MgHgO2 [R-3m], at 4 GPa by optB88-vdW -> volume 13.3 Å³/atom
HgZnSn₂Bi₄ [I4̄] by HSEsol -> volume 35.2 Å³/atom
LaMn₂AlGaSi [P4mm] by GGA-PBEsol -> volume 17.2 Å³/atom
LaNiAl₄Ge₂ [R3̄m], -2% isotropic strain within the (0001) plane by HSE -> volume 18.9 Å³/atom
ordered CdS₀.₈Se₀.₂ [R3m] by SevenNet-l3i5 (machine-learned potential) -> volume 26.9 Å³/atom
Ca₂Rh₃Ni [R3̄m], under uniaxial strain of +2% in the [11̄00] direction by GGA-PBEsol -> volume 16.7 Å³/atom
Na₃InP₂ [Ibam] by r²SCAN+D3(BJ)-ATM -> volume 23.7 Å³/atom [lab value: Na3InP2 (P21/c): volume = 22.15 Å³/atom (diffraction)]
BiInO₃ [R3c] by r²SCAN -> volume 14.5 Å³/atom [lab value: BiInO3 (Pna21): volume = 13.99 Å³/atom (diffraction)]
GdLuCo₂Si₂ [Imma] by GGA-PBEsol -> volume 16.4 Å³/atom
ordered Mg₀.₅Zn₀.₅S [I4̄2d], P = 1 GPa by r²SCAN -> volume 20.8 Å³/atom
Pb₂S₃ [R3̄m] by r²SCAN+rVV10+SOC -> volume 24.3 Å³/atom
LaPdCuZn [R3m], -2.4% isotropic strain within the (112̄0) plane by optB88-vdW -> volume 20.1 Å³/atom
V₅Mo₂ [I4/mmm], P = 10 GPa by GGA-PBEsol -> volume 13.0 Å³/atom
GeS2 [P3121], +0.75% biaxial strain in the (0001) plane by CHGNet 0.3.0 (machine-learned potential) -> volume 23.5 Å³/atom [lab value: unstrained GeS2 (I-42d): volume = 22.88 Å³/atom (diffraction)]
Nb₈Ni₃Ru [C2/m] by HSE -> volume 15.6 Å³/atom
MgAlGaSnAs4 [I-4], at 2 GPa by N12 -> volume 23.9 Å³/atom
W2Ir3Zn [P4/mmm] by MS2 -> volume 14.2 Å³/atom
Al₃BN₄ [P4̄3m], P = 6 GPa by PET-OMAD-S (machine-learned potential) -> volume 9.0 Å³/atom
Si₃GeSn₂ [I4̄m2], +2% isotropic strain within the (001) plane by r²SCAN -> volume 25.8 Å³/atom
C54 TiGe₂, +1% isotropic strain within the (100) plane by PET-OMat-S (machine-learned potential) -> volume 16.4 Å³/atom [lab value: unstrained TiGe2 (Fddd): volume = 15.97 Å³/atom (diffraction)]
VNb5 [Cmmm], at 7.5 GPa by GGA-PBEsol -> volume 16.2 Å³/atom
AgCuCdSiSe4 [I-4] by SCAN+rVV10 -> volume 23.5 Å³/atom
PdCoO₂ delafossite, +0.8% isotropic strain within the (101̄0) plane by optB88-vdW -> volume 10.7 Å³/atom
HfZr3Hg2 [P4mm] by r²SCAN -> volume 22.2 Å³/atom
V₃Cu₂ [I4/mmm], P = 9 GPa by PET-MAD-S 1.6 (machine-learned potential) -> volume 11.9 Å³/atom
BSi₂As [I4̄2d], +0.75% isotropic strain within the (001) plane by GGA-PBEsol -> volume 16.3 Å³/atom
Zn₂GeSiP₄ [I4̄] by r²SCAN+D3(BJ)-ATM -> volume 19.2 Å³/atom
LiNbO3-type MgTiO3 [R3c] by rigid-ion Morse (force field) -> volume 10.3 Å³/atom [lab value: MgTiO3 (R-3): volume = 10.25 Å³/atom (diffraction)]
YFe₂S₃ [P3̄m1] by TM (remark: not the ground state) -> volume 17.7 Å³/atom
Ga₃AlPAs₃ [P3m1], +2% isotropic strain within the (0001) plane by r²SCAN+D4 -> volume 22.6 Å³/atom
FeSeS [Pmn2₁] by GGA-PBEsol -> volume 14.4 Å³/atom
MgCdSeS [Pmm2], -1.5% isotropic strain within the (001) plane by r²SCAN+D4 -> volume 19.8 Å³/atom